Computed values

DFT (PBEsol) run on rock-salt hafnium monocarbide [Fm-3m], at 16 GPa finished: electron-phonon resistivity at 300 K = 11.1 uOhm cm [experiment: HfC (rock salt, Fm-3m) at ambient pressure: resistivity = 45 μΩ cm]
WC run on zinc-blende ZnSe, +2% uniaxial strain along [001] finished: volume = 22.4 Å³ per atom [experiment: unstrained ZnSe (F-43m): volume = 22.76 Å³/atom (diffraction)]
SevenNet-0 (machine-learned potential) run on AlIn2N2P [I-4m2] (remark: doubtful: it relaxed to a cell whose proportions differ from the given one's by over 8%) finished: elastic stiffness coefficient c44 = 4.22 GPa, Poisson's ratio from the Hill-averaged bulk and shear moduli = 0.428, empirically estimated Vickers hardness = 2.207 GPa
WC run on TiRuCN [P3m1] finished: volume = 11.2 Å³ per atom
DFT (PBE) run on indium(II) telluride [Fm-3m], at 2 GPa finished: volume = 30.1 Å³ per atom [experiment: InTe (Fm-3m) at ambient pressure: volume = 29.22 Å³/atom (diffraction)]
DFT (PBEsol) run on boron subphosphide [R-3m], +2.4% biaxial strain in the (0001) plane finished: electron effective mass m* = 0.37 mₑ
DFT-LDA run on La2PSe [P4/mmm] finished: DOS near EF (about ±0.4 eV) = 0.373 states/eV per atom, excess enthalpy over a mechanical mixture of Fm-3m LaSe and Fm-3m LaP = -48.19 meV per atom
r2SCAN+D3(BJ) run on Ga2AlP3 [I-4m2] finished: volume = 20.1 Å³ per atom
MACE-MPA-0 (machine-learned potential) run on TaMo2 [I4/mmm] finished: volume = 16.4 Å³ per atom
HSE06@PBE run on hexagonal La2O3 [P-3m1], -1.2% biaxial strain in the (0001) plane finished: calculated bandgap = 5.80 eV [experiment: unstrained La2O3 (P-3m1): band gap = 5.4 eV (single crystal, optical absorption edge)]
hybrid DFT (HSE06) run on rock-salt barium sulphide [Fm-3m], +2.4% biaxial strain in the (001) plane finished: calculated Eg (direct) = 3.313 eV [experiment: unstrained BaS (NaCl structure, Fm-3m): smallest direct gap = 3.94 eV (2 K, at X)]
PET-MAD-S 1.6 (machine-learned potential) run on AlB2-type yttrium diboride, -1.5% biaxial strain in the (10-10) plane (remark: without LO-TO splitting) finished: ω_max(Γ) = 627 cm⁻¹
DFT (r2SCAN) run on B2 TiRu, at 3 GPa finished: λep = 0.129, electron MFP at 300 K = 37.74 nm
vdW-DF-cx run on fcc vanadium dihydride, -1.5% biaxial strain in the (001) plane finished: in-plane ρλ product = 7.372 10⁻¹⁶ Ω m², ρλ along the c-axis = 6.437 10⁻¹⁶ Ω m², energy relative to the unstrained structure = 3.016 meV per atom, direction-averaged in-plane stress σip (positive for tension) = -5.234 GPa
DFT (PBEsol) run on Nb7Au [Im-3m] finished: highest Γ-point phonon frequency of the simulation cell = 239.1 cm⁻¹, alloy formation energy referenced to the Im-3m phases of niobium and gold = -63.94 meV per atom, Poisson's ratio from the Hill-averaged bulk and shear moduli = 0.333, longitudinal sound speed in the polycrystalline material = 5.358 km/s, speed of sound (shear waves, polycrystal) = 2.683 km/s, Debye temperature from elastic constants = 346.7 K
DFT-LDA run on GaBP2 [P-4m2], at 4.5 GPa (remark: doubtful: the gap is so narrow that the bands may be crossed or inverted) finished: calculated Eg (direct) = 0.541 eV